Calculated properties

crystal  symmetry  case  functional  remark  theoretical band gap [eV]  measured
monoclinic In<sub>5</sub>Te<sub>6</sub>  C2/m  -4.5% biaxial strain in the (010) plane  r2SCAN meta-GGA  -  0.00  -
monoclinic Pb6SSeTe4  Cm  -3% isotropic strain within the (100) plane  PBE0  -  1.51  -
monoclinic Cs<sub>2</sub>NiRhS<sub>4</sub>  P2/c  -3% uniaxial strain along [010], other dimensions held  PBEsol+DMFT  -  0.00  -
triclinic CuAgCdSiSe<sub>2</sub>Te<sub>2</sub>  P1  on the lattice of CuAgCdGeSe2Te2  r2SCAN meta-GGA  -  0.56  -
CsCl-type MnRh  -  -  MGGAC  -  0.00  -
tetragonal ScCr<sub>4</sub>C<sub>4</sub>  I4/m  on the lattice of YCr4C4  GGA-PBEsol  -  0.00  -
monoclinic Hf<sub>2</sub>Ti<sub>4</sub>AgSb  Pm  -  SG4  -  0.00  -
tetragonal YbIrIn<sub>5</sub>  P4/mmm  -  LAK  4f levels left out  0.00  -
NbWPtCu  Pmm2  at 8 GPa  HSE06 hybrid DFT  -  0.00  -
rhombohedral Li<sub>3</sub>TaS<sub>3</sub>Te  R3m  -  GGA-PBEsol  -  2.57  -
rhombohedral GaAl<sub>6</sub>Sb<sub>4</sub>As<sub>3</sub>  R3m  -  HSE06 hybrid DFT  -  1.03  -
monoclinic Ca<sub>4</sub>Mg<sub>2</sub>As<sub>2</sub>BiSb  Cm  +1% uniaxial strain along [001]  HSE06 hybrid DFT  -  1.56  -
monoclinic Pb<sub>3</sub>CdSeTe<sub>3</sub>  Cm  +3% biaxial strain in the (001) plane  B3LYP  -  1.43  -
monoclinic In<sub>2</sub>O<sub>3</sub>  C2/m  at 2 GPa  GGA-PBEsol  -  0.61  In2O3 (cubic, Ia-3) at ambient pressure: band gap 2.6 eV (indirect, forbidden)
rhombohedral HfTi<sub>2</sub>Cr<sub>2</sub>N<sub>5</sub>  R3m  +2.4% biaxial strain in the (0001) plane  r2SCAN+rVV10  -  0.00  -
trigonal Nb<sub>6</sub>C<sub>5</sub>S  P-31m  -  MS2  -  0.00  -
monoclinic Ba<sub>2</sub>Ir<sub>2</sub>Al<sub>7</sub>In  P2/m  -  r2SCAN+D3(BJ)  -  0.00  -
cubic Cs<sub>2</sub>AgBiBr<sub>6</sub>  -  +2.4% biaxial strain in the (001) plane, other dimensions held  GGA-PBEsol  -  1.08  unstrained Cs2AgBiBr6 (Fm-3m): band gap 2.02 eV
tetragonal LaAlO  P4/nmm  -1% biaxial strain in the (001) plane  GGA-PBEsol  -  0.00  -
tetragonal Mg<sub>3</sub>Sn<sub>2</sub>ZnO<sub>6</sub>  P4mm  at 3 GPa  r2SCAN+D3(BJ)  -  1.91  -
CO2  P42/mnm  -  HSE06+D3  -  8.32  -
Zn2Hg2SSe3  P3m1  +1.6% biaxial strain in the (0001) plane  PBEsol+U  -  0.00  -
rhombohedral Ti<sub>3</sub>Se<sub>5</sub>Te  R3  -  rev-vdW-DF2  -  0.00  -
tetragonal RaCrS<sub>2</sub>  P4/nmm  +4.5% biaxial strain in the (001) plane, other dimensions held  r2SCAN meta-GGA  -  0.00  -
triclinic C<sub>14</sub>H<sub>6</sub>Br<sub>2</sub>O<sub>2</sub>  P-1  at 4 GPa  GW (G0W0 from PBEsol)  -  2.41  -
orthorhombic U<sub>3</sub>O<sub>8</sub>  Cmmm  started as Cmmm  HSE06 hybrid DFT  doubtful  1.53  U3O8 (Amm2): band gap 1.89 eV (film, UV-vis spectroscopy)
trigonal GaSnO<sub>3</sub>  P-31m  -  DD-r2SCANH  -  3.74  -
Pt2Mo-type VNi2  Immm  +1.5% shear strain between [010] and [100]  GGA-PBEsol  -  0.00  -
RuNi3Ge2Si2  Amm2  -  r2SCAN meta-GGA  -  0.00  -
monoclinic C<sub>4</sub>H<sub>3</sub>BrN<sub>2</sub>  P2<sub>1</sub>/c  -  DD-r2SCANH  -  6.10  -
cubic TaW<sub>2</sub>Ag  Fm-3m  -  r2SCAN+SOC  -  0.00  -
rhombohedral GaAl<sub>4</sub>P<sub>4</sub>As  R3m  -  AM05  -  1.35  -